Simulation summary

* ordered W₀.₁₂₅Mo₀.₈₇₅ in P2/m, No. 10, (100) plane strained biaxially by +0.8%: EAM (force field) E(ε) − E(0) 2.818 meV per atom, average in-plane stress (tensile positive) 3.583 GPa
* Zn₆HgTe₇ in R3m, No. 160: Stillinger-Weber (force field) bulk modulus B 50 GPa
* hexagonal close-packed Zr, (10-10) plane strained biaxially by +2%: PBEsol volume per atom 22.9 Å3/atom [lab value: unstrained Zr (P63/mmc): volume = 23.28 Å³/atom (diffraction)]
* CdO in P4/nmm, No. 129: LDA (remark: without LO-TO splitting) highest optical phonon frequency at Γ 449 1/cm [lab value: CdO (rocksalt, Fm-3m): highest zone-centre phonon = 262 cm⁻¹ (infrared measurements)]
* GeHgSTe in P4/mmm, No. 123: PET-MAD-S 1.6 (machine-learned potential) (remark: without LO-TO splitting) highest optical phonon frequency at Γ 159 1/cm
* Ge₃N₄ in I-43d, No. 220, (110) plane strained biaxially by -1.5%: HSE06@PBE calculated minimum vertical band gap 3.192 eV
* RhCo₄Ag in P-6, No. 174: revPBE average DOS within approximately ±0.2 eV of the Fermi level 0.820 states/eV per atom, spin polarization near E_F -67.08 %, highest spin magnetic moment among all atomic sites 1.890 μB
* ilmenite-type MgTiO₃: HSE06 calculated minimum vertical band gap 5.272 eV [lab value: band gap = 3.7 eV (geikielite)]
* MoSe₂, 2D sheet: PBEsol harmonic average of the effective mass of holes over crystal directions 0.640 mₑ
* HfZrSe2Te2 in P-3m1: LDA average DOS within approximately ±0.2 eV of the Fermi level 0.256 states/eV per atom
* CrSBr, 2D sheet: MS2 highest spin magnetic moment among all atomic sites 2.753 μB
* ZrSi₂CGe₂ in P3m1, No. 156: PBEsol ρ 5.168 g/cm3, mean nearest-neighbour distance 2.209 Å, unit-cell edge length a 3.143 Å, c 11.45 Å, ⟨d_NN⟩ (Zr site, 10-fold coordination) 3.006 Å
* HfZr₂VO₈ in Pmm2, No. 25: PET-OMat-S (machine-learned potential) min. optical phonon freq. at Γ (imag. as negative) -101.7 1/cm
* YB₆ in Pm-3m, No. 221: BLYP calculated E_g 0.00 eV
* SrTiO₃ in P4mm, No. 99: PBE volume per atom 12.3 Å3/atom [lab value: SrTiO3 (Pm-3m): volume = 11.91 Å³/atom (diffraction)]
* ordered ZnS₀.₅Te₀.₅ in P3m1, No. 156: MACE-MPA-0 (machine-learned potential) (remark: without LO-TO splitting) highest optical phonon frequency at Γ 259 1/cm
* magnesite (MgCO₃): PBEsol min. optical phonon freq. at Γ (imag. as negative) 213.4 1/cm, mean high-frequency relative permittivity 2.792, isotropically averaged refractive index n(λ → ∞) 1.671, double refraction (n_e − n_o) -0.193 [lab value: refractive index = 1.634 (calcite type, geometric mean of ordinary (twice) and extraordinary indices), size of the birefringence = 0.202 (magnesite, single crystal, at 589 nm)]
* Ag₂Co₇Sn₂Bi in P3m1, No. 156: SevenNet-0 (machine-learned potential) elastic tensor component C11 190.6 GPa, elastic tensor component C12 136.5 GPa, elastic tensor component C13 96.61 GPa, elastic tensor component C33 161.4 GPa, elastic tensor component C44 10.03 GPa
* Cr3O in P-31c, +2.4% uniaxial strain along [0001]: WC average DOS within approximately ±0.4 eV of the Fermi level 1.150 states/eV per atom
* V₄GaTe₈ in F-43m, No. 216: HSE06 calculated E_g 0.00 eV
* ordered W₀.₅Mo₀.₅Te₂, 2D sheet, +3% uniaxial strain along the shortest lattice vector: HSE03 (remark: doubtful: the k-points may have missed a band edge, or a crossing of bands) calculated minimum vertical band gap 1.257 eV
* ordered In₀.₅Al₀.₅N in P3m1, No. 156: GW (G0W0 from PBE) calculated minimum vertical band gap 1.895 eV [lab value: In0.5Al0.5N (alloy, wurtzite, P63mc): optical gap = 2.56 eV (film, sputtered on sapphire, degenerate n-type 10^20-10^21 cm-3, Burstein-Moss shifted)]
* InGaO3 in P63/mmc: PBE calculated E_g 1.30 eV [lab value: InGaO3 (β-Ga2O3 type, C2/m): band gap = 3.3 eV (approximate)]
* Ga3ScO6 in R3: PBEsol (remark: doubtful) harmonic average of the effective mass of holes over crystal directions 1.820 mₑ
* Pt2Pd2GeNi in Pmmm, on the lattice of Pt2Pd2GeSi: PBEsol average DOS within approximately ±0.2 eV of the Fermi level 0.883 states/eV per atom, spin polarization near E_F -53.32 %, highest spin magnetic moment among all atomic sites 0.852 μB
* InP, (001) plane strained biaxially by -2%: LDA min. optical phonon freq. at Γ (imag. as negative) 312.5 1/cm
* Be2PdZnAl2 in Pm: PBEsol average DOS within approximately ±0.4 eV of the Fermi level 0.310 states/eV per atom
* CsTlHfF₆ in P3m1, No. 156: PBE calculated E_g 5.93 eV
* NdAlGe in I4₁md, No. 109: PBE volume per atom 22.9 Å3/atom
* GaAg in Pm-3m, No. 221: PET-OMat-S (machine-learned potential) volume per atom 17.8 Å3/atom [lab value: volume = 15.94 Å³/atom (diffraction)]
* tetragonal HfO₂, -1% uniaxial deformation along [001]: PBE volume per atom 11.1 Å3/atom [lab value: unstrained HfO2 (P21/c): volume = 11.53 Å³/atom (diffraction)]
* ordered CaMg₀.₅Cd₀.₅NI in Cmm2, No. 35: PET-OMat-S (machine-learned potential) volume per atom 26.7 Å3/atom